Simulation summary

Experimentally, TiGe2 (Fddd) has a volume of 15.97 Å³/atom (diffraction). We ran PBEsol on C54 TiGe2 (Fddd) and found that its cell volume per atom is 15.5 Å^3/atom.
When K3Na (Fm-3m) is calculated with PET-OMAD-S (machine-learned potential), the cell volume per atom is 60.6 Å^3/atom.
We ran PET-OMat-S (machine-learned potential) on Al2 Ga1 In5 Te8 (C2, #5) and found that its cell volume per atom is 32.6 Å^3/atom.
As measured, Ni3Fe (Pm-3m) has a volume of 11.14 Å³/atom (diffraction). We ran EAM (force field) on Ni3Fe (I4/mmm) and found that its cell volume per atom is 11.1 Å^3/atom.
Experimentally, CuInSe2 (I-42d) has a volume of 24.30 Å³/atom (293 K, diffraction). We ran PBE on alpha-copper indium diselenide and found that its cell volume per atom is 25.4 Å^3/atom.
In the lab, AlCl3 (C2/m) shows a volume of 22.09 Å³/atom (diffraction). We ran PET-OMat-S+D3(BJ) (machine-learned potential) on aluminum chloride (C2/m, #12) and found that its cell volume per atom is 22.3 Å^3/atom.
We ran r2SCAN on CuAu-ordered GaAs0.5P0.5 and found that its cell volume per atom is 21.5 Å^3/atom.
In experiments on ZrO2 (P42/nmc), the volume is 11.13 Å³/atom (diffraction). We ran MACE-MPA-0 (machine-learned potential) on tetragonal zirconia and found that its cell volume per atom is 11.8 Å^3/atom.
When PtS2 (P-3m1) is measured, the volume is 18.26 Å³/atom (diffraction). We ran r2SCAN on platinum disulfide (Pa-3, #205) and found that its cell volume per atom is 16.8 Å^3/atom.
When Ga1 Sb1 Se2 Te1 (Cm, #8) is calculated with PBE+D3(BJ), the cell volume per atom is 25.5 Å^3/atom.
We ran AM05 on NbW3 (Fm-3m) and found that its cell volume per atom is 16.0 Å^3/atom.
We ran PBE on Sn4PbS3Te2 (R3m) and found that its cell volume per atom is 28.5 Å^3/atom.
When Be1 In1 N1 (Cmce, #64) is calculated with PBEsol, the cell volume per atom is 13.2 Å^3/atom.
When B4 Ga1 Lu1 (Cmmm, #65) is calculated with SevenNet-l3i5 (machine-learned potential), the cell volume per atom is 10.1 Å^3/atom.
Measurements on ThAs (Fm-3m) find a volume of 26.62 Å³/atom (diffraction). When NaCl-type thorium monoarsenide is calculated with rev-vdW-DF2, the cell volume per atom is 26.9 Å^3/atom.
We ran PET-OMAD-S (machine-learned potential) on ZnAuGe2 (Pmn21) (remark: doubtful: it relaxed to a cell whose proportions differ from the given one's by over 8%) and found that its cell volume per atom is 17.8 Å^3/atom.
We ran PBEsol on Hf1 O8 Ti2 Zr1 (P2, #3) and found that its cell volume per atom is 12.7 Å^3/atom.
We ran MACE-MPA-0 (machine-learned potential) on Hf1 N3 Ti2 (P-3m1, #164) and found that its cell volume per atom is 10.3 Å^3/atom.
We ran LDA on Hf2ZrTiWN5 (Imm2) and found that its cell volume per atom is 10.6 Å^3/atom.
When ordered Mg0.5Zn0.5Te (P3m1, #156) is calculated with PBEsol, the cell volume per atom is 30.6 Å^3/atom.
In the lab, YbS (Fm-3m) shows a volume of 22.87 Å³/atom (diffraction). We ran r2SCAN on rocksalt ytterbium monosulfide and found that its cell volume per atom is 21.5 Å^3/atom.
Measurements on BiI3 (R-3) find a volume of 42.23 Å³/atom (diffraction). When BiI3 (P-31m) is calculated with PET-MAD-S 1.6+D3(BJ) (machine-learned potential), the cell volume per atom is 42.3 Å^3/atom.
When HfTiO4 (I-4m2) is calculated with MACE-MPA-0 (machine-learned potential), the cell volume per atom is 13.0 Å^3/atom.
When Al1 C1 Ta1 Ti1 (P-3m1, #164) is calculated with PBE, the cell volume per atom is 14.2 Å^3/atom.
Experiment gives Fe2 K1 S3 (Cmcm) a volume of 22.51 Å³/atom (diffraction). When Fe2 K1 S3 (Cmcm, #63) is calculated with PET-OMat-S (machine-learned potential), the cell volume per atom is 22.3 Å^3/atom.
When Ge1 Si3 Ti1 Zr1 (C2, #5) is calculated with PBEsol, the cell volume per atom is 15.5 Å^3/atom.
When GeO2 (P42/mnm) is measured, the volume is 9.26 Å³/atom (diffraction). When beta-quartz germanium dioxide is calculated with MACE-MPA-0 (machine-learned potential), the cell volume per atom is 16.8 Å^3/atom.
As measured, MoO3 (Pnma) has a volume of 12.68 Å³/atom (293 K, diffraction). We ran PET-OMAD-S (machine-learned potential) on molybdenum trioxide (P6/mmm, #191) and found that its cell volume per atom is 14.9 Å^3/atom.
We ran SevenNet-0 (machine-learned potential) on Fe3 Ni2 (C2/m, #12) and found that its cell volume per atom is 11.4 Å^3/atom.
When ordered KBa1.5Ca1.5 (R3m, #160) is calculated with PBE, the cell volume per atom is 56.3 Å^3/atom.
Experimentally, As2Se3 (C2/m) has a volume of 23.13 Å³/atom (diffraction). When arsenic triselenide (C2/m, #12) is calculated with SevenNet-l3i5+D3(BJ) (machine-learned potential), the cell volume per atom is 23.1 Å^3/atom.
When CaPbTi2O6 (Pmm2) is calculated with PBEsol, the cell volume per atom is 12.6 Å^3/atom.